formula; symmetry; system; functional; remark; computed electronic band gap [eV]; observed
tetragonal F2 Pb1 S2 Zr1; P4mm, no. 99; -; r²SCAN; -; 1.75; -
orthorhombic As1 Ga3 P1 Sb1; Imm2, no. 44; -; HSE06@PBE; -; 0.77; -
berndtite (SnS2); P-3m1, no. 164; 2D form, 2-layer stack; PBE0@PBE; -; 3.00; SnS2 (P-3m1): band gap = 2.27 eV (monolayer)
(100) orthorhombic Ir1 Sb1 Te1 surface; Pca2_1, no. 29; t_film = 6.4 Å; PBE; -; 0.45; -
hexagonal Rh1 Ti1; P-6m2, no. 187; -; PBEsol; -; 0.00; Rh1 Ti1 (phase not stated): band gap = 0 eV (a metal, no gap)
monoclinic Ge3 Si2 Sn1; Cm, no. 8; -; PBEsol; doubtful: the gap is so narrow that the bands may be crossed or inverted; 0.12; -
(001) rock salt MgO surface; -; t_film = 10.4 Å; PBE; -; 3.70; bulk MgO (magnesia, Fm-3m): band gap = 7.8 eV
cubic Ag3 V1; Pm-3m, no. 221; -; LDA; -; 0.00; -
TiSnO4; I-4m2; (100) surface, 7.8 Å film; HSE06; -; 4.16; -
(110) cubic H2 Sr1 surface; Fm-3m, no. 225; t_film = 8.3 Å; LDA; -; 1.30; -
B1 PbS; -; -; LAK; -; 1.26; band gap = 0.42 eV (NaCl type)
half-Heusler LiCdAs; -; -; HSE06; -; 0.60; -
(0001) hcp Zr surface; -; t_film = 12.8 Å; WC; -; 0.00; bulk Zr (P63/mmc): band gap = 0 eV (a metal, no gap)
(101) defect stannite ZnIn2Se4 surface; -; t_film = 15.7 Å; HSE06@PBE; -; 1.67; ZnIn2Se4 (I-42m): band gap = 1.82 eV (film, 293 K, optical absorption)
(001) monoclinic Hf1 O4 Ti1 surface; P2/c, no. 13; t_film = 10.2 Å; HSE06; -; 3.75; Hf1 O4 Ti1 (orthorhombic, Pbcn): optical gap = 3.42 eV (nanostructure, nanocrystalline sputtered film, allowed indirect transition, optical transmission)
rhombohedral Pb1 S1 Sn1 Te1; R3m, no. 160; -; HSE06; -; 0.31; -
KLaTiO4; P4/nmm; (100) surface, 7.6 Å film; HSE06; -; 4.38; bulk KLaTiO4 (P4/nmm): band gap = 4.09 eV (powder)
monoclinic Mo1 S1 Se1; Cm, no. 8; 2D form, 1-layer slab; HSE06@PBE; -; 2.16; Mo1 S1 Se1 (P3m1): optical gap = 1.78 eV (film, 1 layer, 0 K, photoluminescence of the neutral exciton)
monoclinic As2 Se3; P2_1/c, no. 14; 2D form, 2-layer stack; HSE06@PBE; -; 1.78; bulk As2 Se3 (P21/c): band gap = 1.99 eV (single crystal, 10 K, electroabsorption)
halite (NaCl); -; (001) surface, t_film = 11.2 Å; LDA; -; 4.84; bulk NaCl (Fm-3m): band gap = 9.1 eV
(100) orthorhombic Al3 Ga2 Sb5 surface; Imm2, no. 44; t_film = 6.5 Å; PBEsol; -; 0.00; -
(100) orthorhombic Cl1 Cs1 O3 surface; Pmn2_1, no. 31; t_film = 6.6 Å; HSE06@PBE; -; 6.54; -
orthorhombic O4 Ti1 Zr1; Pmma, no. 51; -; HSE06; -; 3.50; O4 Ti1 Zr1 (alloy, Pbcn): band gap = 3.65 eV (diffuse reflectance at room temperature)
trigonal Ga1 La1 Te3; P3m1, no. 156; -; HSE06; -; 0.73; -